DFT-PBEsol gives α-uranium disilicide a mean atomic volume of 17 A^3/atom. Experiment gives USi2 (I41/amd) a volume of 18.14 Å³/atom (diffraction).